{"compound": "Mg₂Zn₃O₅", "space_group": "I4̄m2, no. 119", "method": "DFT-r2SCAN", "CBM effective mass [m0]": 0.28}
{"compound": "lead scandium tantalate", "space_group": "P4/mmm, no. 123", "method": "DFT-HSE06", "mass density [g/cm³]": 9.118, "mean nearest-neighbour distance [Å]": 2.139, "a [Å]": 4.048, "cell length c [Å]": 8.184, "mean Sc-site bond distance (CN = 6) [Å]": 2.062}
{"compound": "CsCu3SSe", "space_group": "P3m1", "method": "DFT-r2SCAN", "mean atomic volume [Å³ per atom]": 28}
{"compound": "SrPbSe₂", "space_group": "P4/mmm, no. 123", "method": "rSCAN", "formation enthalpy [eV atom⁻¹]": -1.5}
{"compound": "SrCa₂Zn₂", "space_group": "Cmmm, no. 65", "method": "PBEsol+SOC", "density of states within about 0.2 eV of the Fermi energy [states/eV per atom]": 0.910}
{"compound": "tellurium dioxide", "space_group": "C2, no. 5", "system": "pressure: 4.5 GPa", "method": "DFT-PBEsol", "lowest ω_opt(Γ) (< 0 if imaginary) [cm⁻¹]": 122.6, "lattice thermal conductivity (κxx + κyy + κzz)/3 at room temperature [W/m-K]": 3.507, "isotopically pure lattice thermal conductivity κ_pure at room temperature, averaged over x, y and z [W/m-K]": 3.525, "observed": "TeO2 (paratellurite, P41212) at ambient pressure: thermal conductivity 3 W/(m K) (single crystal)"}
{"compound": "La2HfZrO7", "space_group": "Cm", "system": "at 10 GPa", "method": "PET-MAD-S 1.6 (machine-learned potential)", "mean atomic volume [Å³ per atom]": 13}
{"compound": "TaRu2Pt", "space_group": "I-4m2", "method": "DFT-HSE06", "C13 [GPa]": 207.9, "C33 [GPa]": 530.0, "C44 [GPa]": 218.3, "ν_VRH": 0.256, "polycrystalline P-wave velocity [km/s]": 5.802, "transverse acoustic velocity vT in polycrystalline form [km/s]": 3.322}
{"compound": "TiRh2Al3", "space_group": "P4/mmm", "system": "+1.5% biaxial strain in the (001) plane", "method": "MS-PBEl", "density of states within about 0.2 eV of the Fermi energy [states/eV per atom]": 0.386, "E_strained − E_unstrained [meV atom⁻¹]": 4.922, "average in-plane normal stress (+ tensile, − compressive) [GPa]": 3.600}
{"compound": "MnIrPtAu", "space_group": "Pmmm, no. 47", "method": "PBEsol+DMFT", "long-time d-shell moment in the paramagnet (maximum over sites) [Bohr magnetons]": 3.839, "max. instantaneous d moment [Bohr magnetons]": 3.961}
{"compound": "Bi₂S₂Te", "space_group": "C2/m, no. 12", "method": "N12", "computed minimum direct band gap [eV]": 1.250}
{"compound": "SrAg₃Ga", "space_group": "I4mm, no. 107", "method": "MS1", "mean atomic volume [Å³ per atom]": 23}
{"compound": "Sr₃GaO", "space_group": "Pm3̄m, no. 221", "method": "DFT-PBEsol", "remark": "without LO-TO splitting", "top zone-centre optical mode [cm⁻¹]": 245}
{"compound": "LaYSn₂", "space_group": "Amm2, no. 38", "method": "SevenNet-l3i5 (machine-learned potential)", "incompressibility [GPa]": 57}
{"compound": "CsLiMgS₂", "space_group": "I4̄m2, no. 119", "method": "DFT-PBEsol", "incompressibility [GPa]": 28}
{"compound": "LaSeO₃Cl", "space_group": "P2₁/m, no. 11", "method": "DFT (LDA)", "remark": "without LO-TO splitting", "top zone-centre optical mode [cm⁻¹]": 828}
{"compound": "La₃ZnIn₂", "space_group": "P4/mmm, no. 123", "method": "WC", "density of states within about 0.2 eV of the Fermi energy [states/eV per atom]": 0.845}
{"compound": "LuSc4", "space_group": "I4/mmm", "method": "DFT-PBEsol", "incompressibility [GPa]": 52}
{"compound": "TaNb₂Ru", "space_group": "F4̄3m, no. 216", "system": "lattice fixed to that of TaV₂Ru", "method": "DFT-PBEsol", "λep": 0.241, "electronic MFP λe (T = 300 K) [nm]": 15.74}
{"compound": "antimony selenide", "space_group": "P3̄m1, no. 164", "method": "r²SCAN+D3(BJ)", "lowest ω_opt(Γ) (< 0 if imaginary) [cm⁻¹]": 51.41}
{"compound": "CdZn₄Se₅", "space_group": "I4̄m2, no. 119", "system": "lattice fixed to that of MgZn₄Se₅", "method": "DFT-HSE06", "computed band gap Eg [eV]": 2.1, "observed": "Cd0.2Zn0.8Se (alloy, zincblende, F-43m): band gap 2.37 eV (film, 300 K, spectroscopic ellipsometry)"}
{"compound": "MgZn5S2Te4", "space_group": "Cm", "method": "rMGGAC", "CBM effective mass [m0]": 0.21}
{"compound": "WRh₄", "space_group": "I4/mmm, no. 139", "method": "DFT-r2SCAN", "remark": "without LO-TO splitting", "top zone-centre optical mode [cm⁻¹]": 237}
{"compound": "NaBeSb", "space_group": "P63/mmc", "method": "DFT-r2SCAN", "lattice thermal conductivity (κxx + κyy + κzz)/3 at room temperature [W/m-K]": 7.523, "κph(300 K) perpendicular to the c axis [W/m-K]": 10.54, "c-axis phonon thermal conductivity κph at room temperature [W/m-K]": 1.486, "isotopically pure lattice thermal conductivity κ_pure at room temperature, averaged over x, y and z [W/m-K]": 7.594}